MgCdZnO3 [P3m1], -1.5% uniaxial strain along [1-100] by GGA-PBEsol => mean atomic volume 13.1 Å^3/atom
PdTeSe [Pmn2₁] by SCAN => mean atomic volume 22.8 Å^3/atom
Mg₂Zn₂S₃Te [R3m] by BLYP => mean atomic volume 25.1 Å^3/atom
Zr₃Ga [Pm3̄n] by SCAN => mean atomic volume 20.7 Å^3/atom
ZrTiTe₄ [P2/m], -2% uniaxial strain along [001] by r²SCAN+D3(BJ) => mean atomic volume 28.5 Å^3/atom
HfCo2Ag [P4/mmm] by r²SCAN => mean atomic volume 14.1 Å^3/atom
KMg₂Cd₂P₃ [R3̄m] by HISS => mean atomic volume 23.8 Å^3/atom
Mo₃Cu [Cmmm] by LDA => mean atomic volume 14.1 Å^3/atom
orthorhombic barium fluoride by optB88-vdW => mean atomic volume 18.0 Å^3/atom; vs measured: BaF2 (Fm-3m): volume 19.86 Å³/atom (diffraction)
IrPt₃ [I4/mmm] by r²SCAN => mean atomic volume 15.0 Å^3/atom
RbMgAgTe₂ [I4̄m2], -0.5% uniaxial strain along [001] by r²SCAN => mean atomic volume 32.2 Å^3/atom
Nb2Ta2GeSi [P4mm] by MACE-MPA-0 (machine-learned potential) => mean atomic volume 17.0 Å^3/atom
Mg5Se3Te2 [Imm2] by r²SCAN => mean atomic volume 29.1 Å^3/atom
V₂MoS₅Te [P3m1] by rVV10 => mean atomic volume 19.3 Å^3/atom
Hf₂CrN [P6₃/mmc] by OFR2 (remark: not the ground state) => mean atomic volume 14.9 Å^3/atom
GaB₂P₃ [P3m1] by HISS => mean atomic volume 14.1 Å^3/atom
Cu6SnWSe8 [F-43m] by B3LYP+SOC => mean atomic volume 24.5 Å^3/atom
3R-WS2 [R3m], +0.5% uniaxial strain along [11-20] by r²SCAN+D3(BJ) => mean atomic volume 18.0 Å^3/atom; vs measured: unstrained WS2 (R3m): volume 17.74 Å³/atom (diffraction)
MgAgZn₂ [P4/mmm] by HISS => mean atomic volume 16.7 Å^3/atom
Ti₃C₂Ta [P6₃/mmc] by HSE06 => mean atomic volume 12.9 Å^3/atom
Zr₃Pd₄As₄ [I4̄2m] by r²SCAN => mean atomic volume 20.3 Å^3/atom
LuSeF [Cmcm] by HSE06 => mean atomic volume 21.0 Å^3/atom
ZnCd2HgSe4 [Cm] by PET-MAD-S 1.6 (machine-learned potential) => mean atomic volume 27.4 Å^3/atom
Au₂SnSb [R3̄m], +1.5% biaxial strain in the (11-20) plane by PET-OMat-S (machine-learned potential) => mean atomic volume 23.9 Å^3/atom
Ag₄Au₂TaNbSe₈ [P4̄m2] by r²SCAN+SOC => mean atomic volume 29.2 Å^3/atom
HfZn₃ [P4/mmm] by GGA-PBEsol => mean atomic volume 15.5 Å^3/atom
Sn₅Pb₃Si₂ [Cm] by GGA-PBEsol => mean atomic volume 33.1 Å^3/atom
BaCaNb2O6 [Fm-3m], at 7.5 GPa by PET-OMat-S (machine-learned potential) => mean atomic volume 13.3 Å^3/atom
RbCl₂F [P4/mmm], -0.5% uniaxial strain along [100] by LDA => mean atomic volume 24.3 Å^3/atom
HfMnAuRh [F4̄3m] by HSE06 => mean atomic volume 17.1 Å^3/atom
δ′-niobium nitride [P6₃/mmc], -1.6% uniaxial strain along [0001] by LDA => mean atomic volume 10.2 Å^3/atom; vs measured: unstrained NbN (P63/mmc): volume 10.55 Å³/atom (diffraction)
TiNbAlC [P3̄m1] by GGA-PBEsol => mean atomic volume 14.0 Å^3/atom